Computed values

r2SCAN meta-GGA predicts that Cu₂ScTi [Fm-3m] has a max. atomic moment of 1.00 Bohr magnetons, a volume magnetization μ_0M of 0.00 T, a Fermi-level spin polarization magnitude of 0.0 % and an energetic preference for ferromagnetism over the lowest-lying alternative ordering of -10.6 meV per magnetic atom. r2SCAN+U predicts that CoLi₂NiO₄ [P-1] has a max. atomic moment of 0.96 Bohr magnetons, a volume magnetization μ_0M of 0.00 T and an energetic preference for ferromagnetism over the lowest-lying alternative ordering of -5 meV per magnetic atom. r2SCAN meta-GGA gives Fe₂O₁₀Sr₇ [R-3m] a max. atomic moment of 3.54 Bohr magnetons, a volume magnetization μ_0M of 0.00 T and an energetic preference for ferromagnetism over the lowest-lying alternative ordering of -147 meV per magnetic atom. Experimentally, Co4N (Pm-3m) has an ordered moment of 1.48 μB (film, for Co, 300 K, XMCD). r2SCAN meta-GGA gives Co4N [Pm-3m] a max. atomic moment of 2.15 Bohr magnetons, a volume magnetization μ_0M of 1.58 T, a Fermi-level spin polarization magnitude of 78 % and an energetic preference for ferromagnetism over the lowest-lying alternative ordering of 120 meV per magnetic atom. r2SCAN+rVV10 predicts that Cl₅TlV₂ [P2₁/m] has a max. atomic moment of 2.32 Bohr magnetons, a volume magnetization μ_0M of 0.00 T and an energetic preference for ferromagnetism over the lowest-lying alternative ordering of -182 meV per magnetic atom. DFT (PBE) predicts that CuF₆Ni₂ [C2/m] has a max. atomic moment of 1.55 Bohr magnetons and a volume magnetization μ_0M of 0.33 T. DFT (PBE) predicts that MnO₅ScTa [Cmc2₁] has a max. atomic moment of 3.95 Bohr magnetons, a volume magnetization μ_0M of 0.00 T and an energetic preference for ferromagnetism over the lowest-lying alternative ordering of -23 meV per magnetic atom. r2SCAN+U predicts that Na2Ca3V2F12 [C2/m] has a max. atomic moment of 2.22 Bohr magnetons, a volume magnetization μ_0M of 0.00 T and an energetic preference for ferromagnetism over the lowest-lying alternative ordering of -63 meV per magnetic atom. r2SCAN meta-GGA gives O₄PtRh₂ [P2/m] (remark: the magnetic order is undecided) a max. atomic moment of 0.18 Bohr magnetons, a volume magnetization μ_0M of 0.00 T, a Fermi-level spin polarization magnitude of 0.0 % and an energetic preference for ferromagnetism over the lowest-lying alternative ordering of -2 meV per magnetic atom. r2SCAN meta-GGA gives hexagonal BaS₃V a max. atomic moment of 1.13 Bohr magnetons and an energetic preference for ferromagnetism over the lowest-lying alternative ordering of 11 meV per magnetic atom. Experiment gives Ni3Y (R-3m) an ordered moment of 0.057 μB (for Ni, neutron diffraction) and a saturation moment per atom of 0.04 μB. r2SCAN meta-GGA predicts that Ni₃Y [R-3m] has a max. atomic moment of 0.38 Bohr magnetons, a volume magnetization μ_0M of 0.13 T, a Fermi-level spin polarization magnitude of 36 % and an energetic preference for ferromagnetism over the lowest-lying alternative ordering of 4 meV per magnetic atom. r2SCAN+rVV10 predicts that K2MnBr6 [P4/mnc] has a max. atomic moment of 3.17 Bohr magnetons, a volume magnetization μ_0M of 0.00 T and an energetic preference for ferromagnetism over the lowest-lying alternative ordering of -3 meV per magnetic atom. DFT (PBE) gives PbCuF4 [R-3] a max. atomic moment of 0.70 Bohr magnetons, a volume magnetization μ_0M of 0.11 T and an energetic preference for ferromagnetism over the lowest-lying alternative ordering of 5 meV per magnetic atom. r2SCAN meta-GGA predicts that KBaFe4O8 [R3] has a max. atomic moment of 3.51 Bohr magnetons, a volume magnetization μ_0M of 0.04 T, a Fermi-level spin polarization magnitude of 22 % and an energetic preference for ferromagnetism over the lowest-lying alternative ordering of -307 meV per magnetic atom. r2SCAN+U gives Li₃NbNi₄O₈ [C2/m] a max. atomic moment of 1.67 Bohr magnetons, a volume magnetization μ_0M of 0.31 T and an energetic preference for ferromagnetism over the lowest-lying alternative ordering of -50 meV per magnetic atom. r2SCAN+rVV10 predicts that Na₂Ni₃O₆ [C2/m] has a max. atomic moment of 1.60 Bohr magnetons, a volume magnetization μ_0M of 0.00 T and an energetic preference for ferromagnetism over the lowest-lying alternative ordering of -8 meV per magnetic atom. r2SCAN+D4 predicts that Cu₂O₁₁Sb₂Si₂ [C2/m] (remark: the magnetic order is undecided) has a max. atomic moment of 0.69 Bohr magnetons, a volume magnetization μ_0M of 0.09 T and an energetic preference for ferromagnetism over the lowest-lying alternative ordering of 0.0 meV per magnetic atom. Experimentally, Fe3O4 (Fd-3m) has an ordered moment of 3.82 μB (for Fe, A site, polarized neutron diffraction). Experimentally, Fe3O4 (spinel, Fd-3m) has a saturation magnetisation of 0.6 T (298 K). r2SCAN+U gives Fe₃O₄ [P4₁] a max. atomic moment of 3.92 Bohr magnetons, a volume magnetization μ_0M of 0.62 T and an energetic preference for ferromagnetism over the lowest-lying alternative ordering of -200.7 meV per magnetic atom. r2SCAN+U predicts that Mg3FeO4 [R-3m] (remark: the magnetic order is undecided) has a max. atomic moment of 3.49 Bohr magnetons, a volume magnetization μ_0M of 0.61 T and an energetic preference for ferromagnetism over the lowest-lying alternative ordering of 0.0 meV per magnetic atom. DFT (PBEsol) gives Cu₂O₇PV [Cm] a max. atomic moment of 0.56 Bohr magnetons, a volume magnetization μ_0M of 0.00 T and an energetic preference for ferromagnetism over the lowest-lying alternative ordering of -17 meV per magnetic atom. DFT (PBE) predicts that CoFeMn₂Sb₄ [P2/m] has a max. atomic moment of 3.20 Bohr magnetons, a volume magnetization μ_0M of 0.58 T, a Fermi-level spin polarization magnitude of 43 % and an energetic preference for ferromagnetism over the lowest-lying alternative ordering of 42 meV per magnetic atom. r2SCAN+U gives Li4CrV3O8 [C2/m] (remark: the magnetic order is undecided) a max. atomic moment of 2.38 Bohr magnetons, a volume magnetization μ_0M of 0.25 T and an energetic preference for ferromagnetism over the lowest-lying alternative ordering of -45 meV per magnetic atom. r2SCAN meta-GGA gives Bi₂BrEuO₄ [P4/mmm] a max. atomic moment of 6.00 Bohr magnetons, a volume magnetization μ_0M of 0.00 T and an energetic preference for ferromagnetism over the lowest-lying alternative ordering of -3 meV per magnetic atom. r2SCAN meta-GGA gives ThU2Sb2As3 [P4/nmm] (remark: the magnetic order is undecided) a max. atomic moment of 2.36 Bohr magnetons, a volume magnetization μ_0M of 0.04 T, a Fermi-level spin polarization magnitude of 26 % and an energetic preference for ferromagnetism over the lowest-lying alternative ordering of -2 meV per magnetic atom. r2SCAN+rVV10 predicts that ScIBr [P21/m] has a max. atomic moment of 0.57 Bohr magnetons, a volume magnetization μ_0M of 0.00 T and an energetic preference for ferromagnetism over the lowest-lying alternative ordering of -3 meV per magnetic atom. r2SCAN+U+rVV10 predicts that LiMnO₆Si₂ [C2/c] has a max. atomic moment of 3.29 Bohr magnetons, a volume magnetization μ_0M of 0.00 T and an energetic preference for ferromagnetism over the lowest-lying alternative ordering of -2 meV per magnetic atom. r2SCAN+rVV10 predicts that Mn₃SSe₂ [Cmcm] has a max. atomic moment of 4.28 Bohr magnetons, a volume magnetization μ_0M of 0.00 T and an energetic preference for ferromagnetism over the lowest-lying alternative ordering of -205 meV per magnetic atom. r2SCAN meta-GGA gives Fe₂Li₁₁N₇ [C2] a max. atomic moment of 1.95 Bohr magnetons, a volume magnetization μ_0M of 0.00 T and an energetic preference for ferromagnetism over the lowest-lying alternative ordering of -80 meV per magnetic atom. r2SCAN+U gives LiMn₃O₄ [C2/m] a max. atomic moment of 4.20 Bohr magnetons, a volume magnetization μ_0M of 0.07 T, a Fermi-level spin polarization magnitude of 3 % and an energetic preference for ferromagnetism over the lowest-lying alternative ordering of -39 meV per magnetic atom. r2SCAN meta-GGA gives GePtU [P6₃mc] a max. atomic moment of 2.23 Bohr magnetons, a volume magnetization μ_0M of 0.00 T, a Fermi-level spin polarization magnitude of 0.0 % and an energetic preference for ferromagnetism over the lowest-lying alternative ordering of -26.2 meV per magnetic atom. r2SCAN+U predicts that Cs2MgMnF6 [P63mc] (remark: the magnetic order is undecided) has a max. atomic moment of 4.28 Bohr magnetons, a volume magnetization μ_0M of 0.00 T and an energetic preference for ferromagnetism over the lowest-lying alternative ordering of 0.0 meV per magnetic atom. r2SCAN+U gives LiNiVF7 [C2221] a max. atomic moment of 1.72 Bohr magnetons, a volume magnetization μ_0M of 0.00 T and an energetic preference for ferromagnetism over the lowest-lying alternative ordering of -8 meV per magnetic atom.